## Si-III
Tersoff (force field) results
isotropic aggregate VS: 4.051 km s⁻¹
θD^el: 511.6 K
lab value: Debye temperature = 517 K (polycrystal, calorimetric, low-temperature heat capacity); Si (Fd-3m): transverse speed of sound = 5.4 km/s

## SnGe in P6_3mc, No. 186
GFN1-xTB (tight binding) results
isotropic aggregate VS: 2.029 km s⁻¹
θD^el: 222.7 K